Computed values

Cd4SSeTe2 (Pm), at 1 GPa / DFT-PBE / mean atomic volume: 31.1 A^3/atom
Ga4Sb3As (R3m) / DFT-PBEsol / mean atomic volume: 27.1 A^3/atom
TaPO5 (C2/c), ε_biax = -1.2% in the (100) plane / CHGNet 0.3.0 (machine-learned potential) / mean atomic volume: 13.3 A^3/atom [experiment: unstrained TaPO5 (P21/c): volume 14.08 Å³/atom (diffraction)]
SnHfO4 (R-3m) / DFT (r2SCAN) / mean atomic volume: 10.8 A^3/atom
GaIn2ScO6 (R3) / SevenNet-l3i5 (machine-learned potential) / mean atomic volume: 12.0 A^3/atom
VHf7 (P-6m2), ε_biax = +2% in the (0001) plane / DFT-PBEsol (remark: doubtful) / mean atomic volume: 21.2 A^3/atom
Nb2ZrHfO8 (C2/m) / MACE-MPA-0 (machine-learned potential) / mean atomic volume: 12.7 A^3/atom
IrCoNi2Si4 (Pm), -3% biaxial strain in the (001) plane / DFT-PBE / mean atomic volume: 12.4 A^3/atom
L12 ZrIr3 (Pm-3m) / DFT-PBE / mean atomic volume: 15.6 A^3/atom [experiment: volume 15.33 Å³/atom (diffraction)]
Hf4PbC3Ge2 (R3m), under 6 GPa / r2SCAN+rVV10 / mean atomic volume: 18.5 A^3/atom
ScGaN2 (P3m1) / DFT-PBE / mean atomic volume: 13.2 A^3/atom
rutile WO2 (P42/mnm), +2.4% biaxial strain in the (001) plane / DFT (LDA) / mean atomic volume: 11.1 A^3/atom [experiment: unstrained WO2 (P21/c): volume 11.09 Å³/atom (diffraction)]
spinel Ga2ZnO4 (Fd-3m) / MACE-MPA-0 (machine-learned potential) / mean atomic volume: 10.8 A^3/atom
MoV2S6 (P42/mnm), under 5 GPa / PET-OMAD-S (machine-learned potential) / mean atomic volume: 16.2 A^3/atom
La2RuVO6 (P4/mmm), at 2.5 GPa / DFT-PBE / mean atomic volume: 12.1 A^3/atom
Sr2Pd2In (C2/c) / SevenNet-0 (machine-learned potential) / mean atomic volume: 26.4 A^3/atom [experiment: volume 25.54 Å³/atom (diffraction)]